Simulation summary

* Mg2HgZnTe4 in P3m1, trigonal: PET-MAD-S 1.6 (machine-learned potential) GH 12.00 GPa, VRH Young's modulus 32.55 GPa, elastic stiffness constant C11 53.94 GPa, elastic stiffness constant C12 30.85 GPa, elastic stiffness constant C13 25.30 GPa, elastic stiffness constant C33 70.73 GPa
* CaHOF in Pmn21, orthorhombic, (1 0 0) face, slab thickness = 10.6 Å: PBEsol conduction band minimum below the vacuum level 1.48 eV
* CsPH in P1, Rb substituting for Cs (10-fold site), 1 in 12: PBEsol ΔE_sub 0.15 eV
* SrCa3S2Cl4 in Pm, monoclinic: rVV10 average volume per atom 26.7 Å^3/atom
* Ca3YAl8 in P3m1, neutral B interstitial, 36-atom cell: HSE06 near-Fermi-level density of states (DOS, window half-width ≈ 0.4 eV) 0.394 states/eV per atom
* AgNCO in Cmcm: r2SCAN+D3(BJ) calculated largest spacing between adjacent energy levels near the Fermi level 2.317 eV, calculated energy gap between occupied and unoccupied states 2.317 eV; vs experiment: optical gap 4.0 eV (optical)
* wolframite-type NiMoO4 in P2/c, Hf substituting for Mo, 1 in 4: HSE06 (remark: not the ground state; doubtful) calculated largest spacing between adjacent energy levels near the Fermi level 0.898 eV; vs experiment: undoped NiMoO4 (P2/c): band gap 1.7 eV (polycrystal, 295 K, optical reflectance edge)
* CuPd4O8 in R3m, rhombohedral: PBEsol average volume per atom 12.2 Å^3/atom
* Mg2AgAlSe4 in I-42m, tetragonal, (1 0 0) face, slab thickness = 11.9 Å: PBEsol IP 5.93 eV
* NiZnGa in Pmmm: HSE06 near-Fermi-level density of states (DOS, window half-width ≈ 0.4 eV) 0.287 states/eV per atom
* In5AlP5Sb in P3m1, trigonal, neutral V_Al, periodic cell with 48 atoms: LDA (remark: doubtful: the moment doesn't fit the electron count, so bands are partly filled on this k-mesh) net spin magnetisation per cell 1.444 Bohr magnetons, largest atomic spin magnetic moment 0.555 Bohr magnetons
* alpha-Sn in Fd-3m, Be substituting for Sn, 1 in 32: r²SCAN (remark: doubtful) ΔE_sub 1.09 eV
* Be2Si2PAs3 in C2, monoclinic, Ge_As (site 1 of 2), 6.67% Ge doping: r²SCAN unit cell dimension a 11.72 angstrom, b lattice parameter 5.297 angstrom, c 5.276 angstrom, average distance from the impurity site to the 4 nearest atoms 2.325 angstrom, relative change in volume per atom 0.124 %
* VAu8 in I4/mmm, tetragonal, (1 1 0) face, slab thickness = 18.5 Å: MACE-MPA-0 (machine-learned potential) (remark: not the ground state) γ_surf 0.75 J m-2
* Cu2Cr3AsS8 in R-3m, rhombohedral, neutral H_i, periodic cell with 28 atoms: r²SCAN largest displacement magnitude among host-lattice atoms 0.372 angstrom
* Pt4PdNi3Ge8 in Cm, monoclinic, Co_Ni (site 3 of 3), sublattice concentration 1/6: r2SCAN+rVV10 (remark: doubtful: it includes the strain energy of another functional's geometry) ΔE_sub 0.16 eV
* Sc4FeCo3 in Fmmm, orthorhombic: MACE-MPA-0 (machine-learned potential) average volume per atom 15.3 Å^3/atom
* L12 Pt3In in Pm-3m, cubic, Ta_In, sublattice concentration 1/8: WC (remark: doubtful: it includes the strain energy of another functional's geometry) ΔE_sub -2.37 eV
* MnPd3Ga2 in P4/mmm, neutral Ga-on-Mn antisite, 24-atom cell: PBEsol+DMFT max. long-lived d moment (PM state) 4.024 Bohr magnetons, largest instantaneous d-shell magnetic moment 4.096 Bohr magnetons
* infinite-layer CaCuO2, Sn_Cu, sublattice concentration 1/8: r²SCAN near-Fermi-level density of states (DOS, window half-width ≈ 0.4 eV) 0.112 states/eV per atom
* HfZr2VTe8 in P2/m, monoclinic, neutral v_Te (site 2 of 4), periodic cell with 24 atoms: r2SCAN+D3(BJ) largest atomic spin magnetic moment 1.993 Bohr magnetons
* Cs3IrF6 in C2/m, monoclinic, (0 1 0) face, slab thickness = 6.4 Å: PBEsol conduction band minimum below the vacuum level 1.33 eV
* GaAlPSb in Pm, Sn substituting for Al (site 1 of 3), 1 in 12: r²SCAN unit cell dimension a 7.139 angstrom, b lattice parameter 4.131 angstrom, c 10.08 angstrom, average distance from the impurity site to the 4 nearest atoms 2.652 angstrom, relative change in volume per atom 1.078 %
* Co3GaN in R-3m, rhombohedral, P_N, sublattice concentration 1/7: r²SCAN unit cell dimension a 5.248 angstrom, c 6.769 angstrom, average distance from the impurity site to the 6 nearest atoms 2.132 angstrom, relative change in volume per atom 4.361 %